YTaO4 in P-4m2 was studied in r2SCAN, where its average volume per atom equals 11.4 Å³/atom. In the lab, YTaO4 (P2/c) shows a volume of 12.25 Å³/atom (diffraction). Within HSE06, In3AlSb2As2 in C2 (ε_biax = +1.6% in the (100) plane, all other strains zero) is found to have a computed smallest valence-to-conduction band gap at the same k-point of 0.352 eV. Within PBEsol, In2NSb in R3m is found to have an average volume per atom of 21.9 Å³/atom. Within PBEsol, MgCO3 in R-3c (using the MgSiO3 cell parameters) is found to have a ΘD (elastic) of 816.2 K. In the lab, unstrained MgCO3 (R-3c) shows a Debye temperature of 746.8 K (single crystal, 298 K, from elastic constants, Hill average from single-crystal elastic constants, ultrasonic pulse). Within MACE-MPA-0 (machine-learned potential), Sr2InTaO6 in P4/mmm is found to have a minimum optical phonon frequency ω_min at the Γ point (imaginary modes negative) of -114.9 cm-1. RhIn3 in P42/mnm was studied in SevenNet-0 (machine-learned potential), where its average volume per atom equals 23.0 Å³/atom. Within LDA, Zr3Ta3C4Ge2 in P3m1 is found to have an average volume per atom of 16.9 Å³/atom. Within PBEsol, Se in Pmma ((010) plane strained biaxially by +1.5%) is found to have an average volume per atom of 22.6 Å³/atom. Experimentally, unstrained Se (P21/c) has a volume of 30.13 Å³/atom (diffraction). RuRh in P3m1 (using the RuCo cell parameters) was studied in r²SCAN+rVV10, where its mean density of states in a window of roughly ±0.2 eV centred on EF equals 0.840 states/eV per atom. Cd2CuGeO4 in Cm was studied in r2SCAN, where its mean density of states in a window of roughly ±0.2 eV centred on EF equals 0.264 states/eV per atom. Within optB86b-vdW, MnCoNi6 in P4/mmm (uniaxial strain ε = -1.5% along [001]) is found to have a total magnetic moment per atom of 1.11 Bohr magnetons per atom. NaMoSO in R3m was studied in PET-OMAD-S (machine-learned potential), where its c44 equals 42.46 GPa, its Poisson's ratio (Voigt–Reuss–Hill average) equals 0.283, its longitudinal sound velocity vl (polycrystalline) equals 5.608 km/s, its transverse wave speed cT in a polycrystalline solid equals 3.086 km/s and its ΘD (elastic) equals 431.8 K. Within WC, Sr2HfZrO6 in P4/mmm (external pressure of 10 GPa) (remark: doubtful) is found to have a directionally averaged hole effective mass (harmonic mean) of 1.179 m0. RbLaSn2O6 in P4/mmm (ε_biax = +1.5% in the (100) plane, all other strains zero) was studied in HSE06@PBE, where its computed VBM–CBM gap equals 2.57 eV. rock-salt AlSb in Fm-3m was studied in RPBE, where its mean density of states in a window of roughly ±0.2 eV centred on EF equals 0.583 states/eV per atom and its average band velocity magnitude at EF equals 8.625 10⁵ m/s. In3GaO6 in R3 was studied in PBE, where its length of lattice vector a equals 5.455 Å, its unit cell dimension c equals 14.45 Å, its calculated density equals 6.827 g/cc and its average nearest-neighbor distance ⟨dNN⟩ equals 2.077 Å. Within r2SCAN, a two-dimensional structure of SnMgO2 is found to have a computed VBM–CBM gap of 2.81 eV. Y3Sc2InAs6 in P3m1 was studied in PBEsol, where its c33 equals 132.5 GPa, its c44 equals 44.96 GPa, its Poisson's ratio (Voigt–Reuss–Hill average) equals 0.280, its longitudinal sound velocity vl (polycrystalline) equals 4.967 km/s, its transverse wave speed cT in a polycrystalline solid equals 2.747 km/s and its ΘD (elastic) equals 323.9 K. Within PBE, Pb4SSeTe2 in P2/m is found to have a formation enthalpy of -0.47 eV atom⁻¹. Within r²SCANh, GeZrO4 in Pc is found to have a computed smallest valence-to-conduction band gap at the same k-point of 5.115 eV. Within PBEsol, In3I2Br in P-6m2 is found to have a directionally averaged hole effective mass (harmonic mean) of 0.236 m0. ScGaAl2N4 in P3m1 was studied in PET-OMat-S (machine-learned potential), where its bulk modulus K equals 164 GPa. Mg3NF3 in Pm-3m was studied in LDA, where its computed VBM–CBM gap equals 3.76 eV. Within rev-vdW-DF2, CdCl2-type NiI2 (remark: not the ground state) is found to have an average volume per atom of 28.9 Å³/atom.